formula & symmetry & system & theory & remark & result & measured \\
\hline
trigonal ordered LiBa₀.₅Sr₀.₅Sb & P-3m1, No. 164 & - & PBEsol & - & bulk modulus K 34 GPa & - \\
Ti5Al2 & C2/m & - & PET-OMAD-S (machine-learned potential) & - & shear modulus (VRH average) 54.94 GPa; aggregate Young's modulus Y (VRH) 140.6 GPa; ν (Hill average) 0.280; longitudinal wave velocity of the polycrystalline aggregate 6.468 km/s; polycrystalline transverse sound velocity 3.579 km/s; θD from the mean sound velocity 468.9 K & - \\
HfSi3C4 & P-4m2 & - & PBEsol & - & enthalpy of formation -0.09 eV/atom & - \\
monoclinic Ca₉Te₂Se & C2/m, No. 12 & - & r²SCAN & without LO-TO splitting & top zone-centre optical mode 195 1/cm & - \\
tetragonal GaCd₂AgS₄ & I-42m, No. 121 & - & mTASK & - & theoretical Eg^dir 2.581 eV & GaCd2AgS4 (Pmn21): band gap = 2.15 eV (300 K) \\
BaVN3 & Cmcm & at 8 GPa & HSE06 & doubtful & theoretical energy gap 0.35 eV & - \\
tetragonal ordered In₀.₂₅Ga₀.₅Al₀.₂₅Sb & P-42m, No. 111 & -1% biaxial strain in the (001) plane & r2SCAN+rVV10 & - & theoretical Eg^dir 0.548 eV & - \\
monoclinic ordered Ba₀.₅Sr₀.₅Sn₂As₂ & P2/m, No. 10 & - & r2SCAN+rVV10 & - & average volume per atom 28.3 Å^3/atom & - \\